Computed values

Crystal, Space group, System, Method, Atomic volume [Å^3/atom], expt.
β-Sn, I41/amd, -, GFN1-xTB (tight binding), 22.2, volume 27.05 Å³/atom (diffraction)
Mg2Si, Fm-3m, -, GGA-PBEsol, 21.1, volume 21.34 Å³/atom (diffraction)
Ta2O5, Cmmm, +1% [010] uniaxial strain, GGA-PBEsol, 13.6, unstrained Ta2O5 (Pmmm): volume 12.73 Å³/atom (diffraction)
rutile HfO2, P4_2/mnm, -, GGA-PBEsol, 12.2, HfO2 (P21/c): volume 11.53 Å³/atom (diffraction)
BiLiCs2Br6, Fm-3m, -0.5% [111] uniaxial strain, GGA-PBEsol, 33.7, -
FeCdF4, I4/mcm, -, PBE+U, 13.1, -
defect chalcopyrite Al2CdTe4, I-4, -, PBEsol+D3(BJ), 30.0, -
antiperovskite MgCo3C, Pm-3m, -, GGA-PBE, 10.7, -
Cd2AsCl, R3m, "(0001) biaxial strain, ε = +1.6%", WC, 28.2, -
Ba2CoMoO6, Fm-3m, -, GGA-PBE, 13.4, volume 13.22 Å³/atom (diffraction)
AgNaSe, P4/nmm, "(001) biaxial strain, ε = -1.5%", MACE-MPA-0 (machine-learned potential), 21.9, -
TiHfSrBaO6, Cm, -2% [001] uniaxial strain, r²SCAN, 13.1, -
L12 Ni3Fe, Pm-3m, -, optB88-vdW, 11.0, volume 11.14 Å³/atom (diffraction)
InGa3N3Sb, P3m1, -0.8% biaxial strain in the (0001) plane, GFN1-xTB (tight binding), 15.4, -
Cu2Ni3Co2, R3m, "(0001) biaxial strain, ε = -1%", MACE-MPA-0 (machine-learned potential), 11.0, -
4H-SiC, -, "(0001) biaxial strain, ε = +1.2%", non-SCC DFTB (tight binding), 10.8, unstrained SiC (R3m): volume 10.33 Å³/atom (diffraction)